Computed values

| formula | space group | case | functional | result | expt. |
|---|---|---|---|---|---|
| AgScTe2 | P-4m2 | at 1 GPa | DFT-PBE | unit-cell edge length a 4.601 Å; lattice parameter c 6.365 Å; ρ 5.028 g/cm³; mean NN distance 2.796 Å; average of the 4 shortest interatomic distances from the Sc site 2.795 Å | - |
| In2Al3NP4 | #8 | +2% equibiaxial strain in (010) | DFT-PBEsol | unit-cell edge length a 13.16 Å; b 3.742 Å; lattice parameter c 9.644 Å; ρ 3.654 g/cm³; mean NN distance 2.279 Å; minimum first-shell distance around N 2.061 Å | - |
| HfTaNi | #38 | - | DFT-PBE | unit-cell edge length a 8.490 Å; b 5.350 Å; lattice parameter c 8.990 Å | - |
| WMoN2 | #164 | under 4 GPa | DFT-PBE | unit-cell edge length a 2.843 Å; lattice parameter c 5.734 Å; ρ 12.74 g/cm³; mean NN distance 2.176 Å; minimum first-shell distance around Mo 2.185 Å; distance from molybdenum to the furthest atom in its first coordination sphere 2.185 Å | - |
| MgZn2O3 | #9 | -3% uniaxial strain parallel to [001] | DFT-PBEsol | unit-cell edge length a 9.724 Å; b 5.686 Å; lattice parameter c 5.957 Å; ρ 4.786 g/cm³; mean NN distance 1.964 Å; minimum first-shell distance around Zn 1.966 Å | - |
| LaRhGe3 | #107 | +1% equibiaxial strain in (001) | DFT-r2SCAN | unit-cell edge length a 4.481 Å; lattice parameter c 9.989 Å; ρ 7.611 g/cm³; mean NN distance 2.601 Å; minimum first-shell distance around Ge 2.409 Å; distance from germanium to the furthest atom in its first coordination sphere 2.739 Å | unstrained LaRhGe3 (I4mm): a = 4.42, c = 10.046 Å (300 K, neutron powder diffraction) |
| Pb2ZrTaO6 | #123 | under 8 GPa | DFT-r2SCAN | unit-cell edge length a 5.744 Å; lattice parameter c 4.055 Å; ρ 9.713 g/cm³; mean NN distance 2.171 Å; minimum first-shell distance around Ta 1.977 Å; distance from tantalum to the furthest atom in its first coordination sphere 2.028 Å | - |
| LiCuO | #67 | - | DFT-PBEsol | unit-cell edge length a 5.489 Å; b 5.988 Å; lattice parameter c 4.432 Å; ρ 3.944 g/cm³; mean NN distance 1.815 Å; minimum Cu–neighbor distance d_min 1.817 Å | - |
| InGa3O6 | #8 | under 3 GPa | DFT-PBEsol | unit-cell edge length a 11.23 Å; b 3.081 Å; lattice parameter c 6.459 Å; ρ 6.479 g/cm³; mean NN distance 1.915 Å; minimum first-shell distance around In 2.051 Å | - |
| Zn2PF | #187 | - | DFT-r2SCAN | unit-cell edge length a 4.059 Å; lattice parameter c 4.668 Å; ρ 4.505 g/cm³; mean NN distance 2.334 Å | - |
| rutile NiF2 | P42/mnm | -1.2% biaxial strain in the (001) plane | DFT-PBEsol | unit-cell edge length a 4.581 Å; lattice parameter c 3.078 Å; ρ 4.971 g/cm³; mean NN distance 1.967 Å; minimum first-shell distance around Ni 1.967 Å; distance from nickel to the furthest atom in its first coordination sphere 1.997 Å | unstrained NiF2 (P42/mnm): density = 4.72 g/cm³ (pycnometry in benzene); unstrained NiF2 (rutile, P42/mnm): a = 4.65, c = 3.08 Å |
| HfMoN2 | #187 | under 15 GPa | DFT-r2SCAN | unit-cell edge length a 2.900 Å; lattice parameter c 5.728 Å; ρ 12.04 g/cm³; mean NN distance 2.172 Å; minimum first-shell distance around Hf 2.269 Å; distance from hafnium to the furthest atom in its first coordination sphere 2.269 Å | - |
| V4Co11Si5 | #166 | - | DFT-PBE | unit-cell edge length a 3.997 Å; lattice parameter c 48.94 Å | - |
| GeSe | - | sheet | DFT-PBEsol | unit-cell edge length a 3.944 Å; b 4.069 Å; mean NN distance 2.505 Å; thickness t measured between outermost atomic centres 2.641 Å | - |
| TiIrSi | #62 | - | DFT-PBEsol | unit-cell edge length a 6.209 Å; b 3.845 Å; lattice parameter c 7.185 Å; ρ 10.38 g/cm³; mean NN distance 2.473 Å; minimum first-shell distance around Si 2.372 Å | - |
| WS3 | P6/mmm | at 4 GPa | DFT-PBEsol | unit-cell edge length a 8.871 Å; lattice parameter c 4.575 Å; ρ 4.474 g/cm³; mean NN distance 2.295 Å; minimum first-shell distance around S 2.287 Å; distance from sulfur to the furthest atom in its first coordination sphere 2.302 Å | - |
| InScN2 | #115 | - | DFT-PBEsol | unit-cell edge length a 3.500 Å; lattice parameter c 4.846 Å; ρ 5.253 g/cm³; mean NN distance 2.110 Å; minimum first-shell distance around In 2.166 Å; distance from indium to the furthest atom in its first coordination sphere 2.166 Å | - |
| GaAl2N3 | #8 | -1.2% uniaxial strain parallel to [100] | DFT-PBE | unit-cell edge length a 11.44 Å; b 3.166 Å; lattice parameter c 7.496 Å; ρ 4.194 g/cm³; mean NN distance 1.908 Å; minimum first-shell distance around Al 1.893 Å | - |
| ZrNb3 | #65 | +1.2% equibiaxial strain in (001) | DFT-PBEsol | unit-cell edge length a 3.337 Å; b 4.836 Å; lattice parameter c 9.200 Å; ρ 8.274 g/cm³; mean NN distance 2.785 Å; minimum first-shell distance around Zr 2.938 Å | - |
| GaB5P6 | #8 | - | DFT-PBE | unit-cell edge length a 17.34 Å; b 3.289 Å; lattice parameter c 5.495 Å; ρ 3.282 g/cm³; mean NN distance 1.997 Å; lattice angle β of the conventional cell 90.14 degrees | - |
| GaAlAs2 | #8 | - | DFT-PBEsol | unit-cell edge length a 26.36 Å; b 4.027 Å; lattice parameter c 6.959 Å; ρ 4.450 g/cm³; mean NN distance 2.460 Å; lattice angle β of the conventional cell 94.95 degrees | - |
| HfZr2TiO8 | Pmm2 | at 5 GPa | DFT (LDA) | unit-cell edge length a 3.474 Å; b 6.947 Å; lattice parameter c 5.037 Å; ρ 7.334 g/cm³; mean NN distance 1.983 Å; minimum first-shell distance around Zr 1.981 Å | - |
| BeZnSi2P4 | #82 | under 4 GPa | DFT-PBE | unit-cell edge length a 5.194 Å; lattice parameter c 10.28 Å; ρ 3.049 g/cm³; mean NN distance 2.201 Å; average of the 4 shortest interatomic distances from the Zn site 2.321 Å | - |
| Cd5HgS2Se4 | #156 | +2.4% equibiaxial strain in (0001) | DFT-PBE | unit-cell edge length a 4.437 Å; lattice parameter c 20.80 Å; ρ 5.352 g/cm³; mean NN distance 2.652 Å; minimum first-shell distance around Hg 2.662 Å; distance from mercury to the furthest atom in its first coordination sphere 2.726 Å | - |
| TaNb4N5 | #38 | +0.75% equibiaxial strain in (001) | DFT-r2SCAN | unit-cell edge length a 2.901 Å; b 2.973 Å; lattice parameter c 25.44 Å; ρ 9.424 g/cm³; mean NN distance 2.230 Å; minimum first-shell distance around N 2.212 Å | - |
| beta-LaSc3B4O12 | - | - | DFT-PBEsol | unit-cell edge length a 9.832 Å; lattice parameter c 7.921 Å; ρ 3.824 g/cm³; mean NN distance 1.536 Å | LaSc3B4O12 (phase not stated): density = 3.8 g/cm³ (single crystal) |
| ScPb2TaO6 | Pmm2 | -1% biaxial strain in the (001) plane | DFT-PBEsol | unit-cell edge length a 3.972 Å; b 8.035 Å; lattice parameter c 4.228 Å; ρ 9.060 g/cm³; mean NN distance 2.041 Å; minimum first-shell distance around Sc 1.992 Å | - |
| Ge2Sb2Te5 | #8 | +1% equibiaxial strain in (001) | DFT-PBE | unit-cell edge length a 13.81 Å; b 6.179 Å; lattice parameter c 9.699 Å; ρ 5.791 g/cm³; mean NN distance 2.850 Å; minimum first-shell distance around Sb 2.890 Å | unstrained Ge2Sb2Te5 (trigonal, P-3m1): density = 6.35 g/cm³ (single crystal, X-ray density) |
| Zn2GaIn3O8 | #166 | -2.4% equibiaxial strain in (0001) | DFT-r2SCAN | unit-cell edge length a 6.101 Å; lattice parameter c 15.40 Å; ρ 6.750 g/cm³; mean NN distance 2.020 Å; minimum first-shell distance around Zn 1.966 Å; distance from zinc to the furthest atom in its first coordination sphere 2.002 Å | - |
| LaLuAl2O6 | P-3m1 | - | DFT-PBE | unit-cell edge length a 3.559 Å; lattice parameter c 11.43 Å; ρ 6.141 g/cm³; mean NN distance 1.952 Å | - |
| La2ScAlO6 | I4/m | - | DFT-PBEsol | unit-cell edge length a 5.494 Å; lattice parameter c 7.852 Å; ρ 6.246 g/cm³; mean NN distance 2.030 Å; minimum first-shell distance around O 1.884 Å; distance from oxygen to the furthest atom in its first coordination sphere 2.070 Å | - |
| Ba3Nb2SnO9 | #123 | under 4 GPa | DFT-r2SCAN | unit-cell edge length a 4.074 Å; lattice parameter c 12.30 Å; ρ 6.998 g/cm³; mean NN distance 2.204 Å; average of the 6 shortest interatomic distances from the Nb site 2.040 Å | - |